Simulation summary

| crystal | symmetry | system | measured | theory | remark | result |
|---|---|---|---|---|---|---|
| Bi<sub>2</sub>YO<sub>4</sub>F | P4/mmm, #123 | - | - | PBE | - | m<sub>e</sub>* 0.26 m_0 |
| VN | P-6m2 | on the lattice of TaN | - | PBEsol | doubtful | electronic DOS in a window of about ±0.2 eV centered on the Fermi energy 0.185 states/eV per atom |
| wurtzite MgSe | P6<sub>3</sub>mc, #186 | (0001) plane strained biaxially by +1% | - | PBE | - | reciprocal of the direction-averaged inverse hole effective mass 0.490 m_0; ΔE vs. the undeformed cell 1.227 meV per atom; avg. in-plane stress (+ = tension) 0.700 GPa |
| C15 Laves phase Rh<sub>2</sub>Ba | - | in the SrRh<sub>2</sub> lattice | - | PBEsol | - | ⟨d<sub>NN</sub>⟩ 2.853 Å; average distance from the Ba site to its 16 nearest neighbors 3.198 Å |
| VTa | Pm-3m, #221 | - | - | PBEsol | - | incompressibility 202 GPa |
| β-tin Si | I4<sub>1</sub>/amd, #141 | - | Si (Fd-3m): bulk modulus = 98 GPa (isothermal) | PET-OMAD-S (machine-learned potential) | - | incompressibility 112 GPa |
| diamond-cubic Ge | Fd-3m, #227 | - | volume = 22.63 Å³/atom (298 K, diffraction) | Tersoff (force field) | - | mean atomic volume 22.6 Å³/atom |
| V | Im-3m, #229 | under 4 GPa pressure | V (Im-3m) at ambient pressure: plasma energy = 5.2 eV | PBEsol | - | electronic DOS in a window of about ±0.2 eV centered on the Fermi energy 1.671 states/eV per atom; average electron speed at the Fermi level 4.193 10⁵ m/s; orientationally averaged unscreened plasma frequency 8.612 eV; directionally averaged resistivity–mean free path product 3.302 10⁻¹⁶ Ω m² |